Calculated properties

crystal  symmetry  system  theory  remark  result  experiment
Zn5S3TeSe  P1  -  PBEsol  -  energy relative to the composition-weighted average of Zn5S3Se2 and Zn5S3Te2 in their C2 forms 3.615 meV atom⁻¹  -
(11-20)-oriented NbMoN2 surface  P-6m2  4.3 Å film  r2SCAN  -  work function φ 3.80 eV  -
ordered Ga0.75Al0.25Sb  Pmm2  neutral Va_Al, 32-atom cell, from the pure elements  PBE  doubtful: it includes the strain energy of another functional's geometry  ΔEf 1.56 eV  -
Ga4TeSe2S  P3m1  I substituting for Te, 1 in 4  PBE+D3(BJ)  -  lattice parameter along the a axis 3.824 angstrom; unit-cell edge length c 16.00 angstrom; volumetric strain based on volume per atom -0.220 %  -
ordered Nb3Al0.5In0.5  Pm-3  Ta_Nb, 4.17% Ta  optB88-vdW  -  density of states N(E) averaged over approximately EF ± 0.4 eV 1.247 states/eV per atom  -
TaW2Mo2C5  P3m1  Nb_W (site 1 of 2), 1 in 8  PBEsol  -  lattice parameter along the a axis 2.922 angstrom; unit-cell edge length c 14.16 angstrom; mean dopant-site bond length (CN = 6) 2.224 angstrom; volumetric strain based on volume per atom 0.441 %  -
ordered Mg0.75Cd0.25  Pm-3m  -  LDA  -  density of states N(E) averaged over approximately EF ± 0.2 eV 0.404 states/eV per atom; mean magnitude of the group velocity on the Fermi surface 10.61 10⁵ m/s  -
LiCa2Mg  Fm-3m  -  PBE  -  formation energy -0.03 eV/atom  -
anatase-type zirconium(IV) oxide  -  La_Zr, 1 in 18  r²SCAN+D3(BJ)-ATM  doubtful: it includes the strain energy of another functional's geometry  substitution energy 4.20 eV  -
fct iron platinum  -  -  PBE  -  net magnetization 1.60 Bohr magnetons per atom  net moment = 1.7 μB/atom
ordered Al0.75Ga0.25P0.75As0.25  Cm  -  PET-OMat-S (machine-learned potential)  -  energy relative to the composition-weighted average of Ga4P3As and Al4P3As in their Cm forms 4.509 meV atom⁻¹  -
(0001)-oriented corundum-type dititanium trioxide surface  R-3c  6.9 Å film  PBE  -  work function φ 3.15 eV  Ti2O3 (R-3c): work function = 3.9 eV (single crystal, (10-12) face, UHV cleaved)